Calculated properties

r²SCAN gives GdB2C2 (space group P4/mbm) a bulk modulus of 180 GPa.
r²SCAN predicts that Rh5V3 (space group Amm2) has a mean ε2 of the transitions between bands from 800 to 2500 nm of 67.0, a mean absorption of a small sphere in water from 700 to 1350 nm of 2.23 μm² per μm³ and a mean absorption of a small sphere in water from 400 to 700 nm of 6.7 μm² per μm³.
r²SCAN predicts that RhY3 (space group Pnma) has an energy of formation of -0.52 eV per atom.
r2SCAN, from the optical spectrum predicts that Pt6Si5 (space group P21/m) has a plasma energy of the free electrons of 3.10 eV.
at 0 K, r2SCAN predicts that Mo2NdNaO8 (space group I-4) has a largest clamped Pockels coefficient r of 2.68 pm/V, a largest clamped n³r over the permittivity along the field of 1.83 pm/V and a clamped n³r in the best direction of 20.1 pm/V.
Meep, on r2SCAN predicts that HfS (space group P4/nmm) has a wire-grid extinction ratio at 365 nm of 23.4 dB and a wire-grid transmittance at 365 nm of 65 %.
r²SCAN predicts that the (21-30) surface of GdFe4B (space group P6/mmm) has a surface energy of 2.22 J/m².
r²SCAN gives the (101) face of Ta2FeO6 (space group P42/mnm) a surface energy of 1.25 J/m².
HSE06 predicts that c-BN has a theoretical least direct gap of 10.59 eV. In the lab, BN (hexagonal (layered), P63/mmc) shows a smallest direct gap of 6.42 eV (film, 300 K, photocurrent excitation spectroscopy).
G0W0 from r2SCAN, with spin-orbit coupling where it matters, averaged at 300 K, over all directions gives BiTiNbO6 (space group P1) a mean electron mass by G0W0 of 1.274 mₑ.
HSE06, on the structure from r2SCAN+rVV10, of the electrons alone, at long wavelengths gives Sn2CaO3 (space group Pnma) a birefringence in HSE06 of 0.078 and a refractive index in HSE06 of 2.304.
HSE06 gives NbTlTeO6 (space group Ima2) a theoretical band gap of 4.18 eV.